Calculated properties

When YCuSnS3 in Ama2 is calculated with DFT (PBEsol), the mean atomic volume is 20.7 Å^3/atom. We ran DFT (PBEsol) on tetragonal CuPtCaGe2 in I-4m2 and found that its mean atomic volume is 17.8 Å^3/atom. When AgBS2 in C2/c is calculated with HSE06+D3 (remark: without LO-TO splitting), the highest Γ-point phonon frequency is 843 cm⁻¹. We ran HSE06 hybrid DFT on HfNbN2 in P-3m1 and found that its electronic density of states near the Fermi level (within about 0.2 eV) is 0.143 states/eV per atom. We ran TM on D022 Pd3Ta (under biaxial strain of +3% in the (001) plane) and found that its mean atomic volume is 15.5 Å^3/atom. When unstrained Pd3Ta (I4/mmm) is measured, the volume is 15.01 Å³/atom (diffraction). We ran DFT-LDA on Hf2CS in R-3m and found that its resistivity–mean free path product in the basal plane is 16.55 10⁻¹⁶ Ω m². When triclinic ZnCdSi2SbP3 in P1 (at 4 GPa) is calculated with HSE06 hybrid DFT, the mean atomic volume is 21.1 Å^3/atom. When vacancy-ordered double perovskite Rb2TeBr6 in Fm-3m is calculated with DFT (PBEsol), the heat of formation is -1.22 eV per atom. When tetragonal IrTa2 in I4/mcm is calculated with r2SCAN meta-GGA, the heat of formation is -0.46 eV per atom. We ran r2SCAN meta-GGA on cubic Cu4SeO in P-43m and found that its mean atomic volume is 17.3 Å^3/atom. We ran r2SCAN meta-GGA on Ba2TlInSb2 in Cm and found that its aggregate compressional wave velocity VP is 3.004 km s⁻¹, its transverse acoustic velocity vT in polycrystalline form is 1.726 km s⁻¹ and its Debye temperature ΘD from the average sound velocity is 169.0 K. We ran HSE06 hybrid DFT on Nb5Ru in P4/mmm (+1.6% uniaxial strain along [100], other dimensions held) and found that its theoretical electronic band gap is 0.00 eV. When monoclinic Hg3CdO4 in Pm (under biaxial strain of -1% in the (010) plane) is calculated with PET-MAD-S 1.6+D3(BJ) (machine-learned potential) (remark: without LO-TO splitting), the highest Γ-point phonon frequency is 598 cm⁻¹. We ran HSE06 hybrid DFT on monoclinic InCsS2 in C2/c (in the CsGaS2 lattice) and found that its theoretical Eg^dir is 3.688 eV. We ran r2SCAN+D3(BJ)-ATM on AlHfTaO6 in P42nm and found that its lowest Γ-point phonon frequency excluding acoustic modes (imaginary reported as negative) is 55.33 cm⁻¹, its average electronic part of the relative permittivity is 4.370, its orientationally averaged refractive index in the long-wavelength limit is 2.091 and its birefringence n∥ − n⊥ relative to the optic axis is 0.115. We ran PBE0-1/3+SOC on rhombohedral cesium hexafluoroaurate in R-3m (under biaxial strain of +1% in the (0001) plane) (remark: without LO-TO splitting) and found that its highest Γ-point phonon frequency is 655 cm⁻¹. In experiments on unstrained CsAuF6 (R-3), the highest zone-centre phonon is 640 cm⁻¹ (powder, infrared absorption). When Cd2SeTe in R3m (+2% uniaxial strain along [0001], other dimensions held) is calculated with r2SCAN meta-GGA, the mean nearest-neighbor separation is 2.724 angstrom, the d_min(Se–first shell) is 2.679 angstrom and the longest Se bond length in the first coordination shell is 2.724 angstrom. When CS2 in R-3c (at 4 GPa) is calculated with DFT-LDA, the lowest Γ-point phonon frequency excluding acoustic modes (imaginary reported as negative) is 27.83 cm⁻¹. When tetragonal Li2K2SeTe in P4mm (+2.4% strain along [110], no Poisson relaxation) is calculated with DFT-LDA, the strain energy Es is 2.301 meV per atom and the uniaxial stress (tension positive) is 1.188 GPa. When ScY3Ag2 in P4/mmm is calculated with AM05, the electronic density of states near the Fermi level (within about 0.2 eV) is 1.026 states/eV per atom. When orthorhombic Cd2MgSe2Te in Cmc2_1 is calculated with DFT (PBEsol) (remark: without LO-TO splitting), the highest Γ-point phonon frequency is 281 cm⁻¹. When trigonal MoNbSe3Te in P3m1 (ε_biax = -3% in the (0001) plane, all other strains zero) is calculated with rVV10, the lowest Γ-point phonon frequency excluding acoustic modes (imaginary reported as negative) is 25.56 cm⁻¹. We ran r2SCAN meta-GGA on In6N5As in P31m and found that its lowest Γ-point phonon frequency excluding acoustic modes (imaginary reported as negative) is 73.49 cm⁻¹. When Ni7Al in I4/mmm (-1.5% biaxial strain in the (100) plane) is calculated with EAM (force field), the strain energy Es is 2.656 meV per atom and the average in-plane stress (tensile positive) is -2.582 GPa.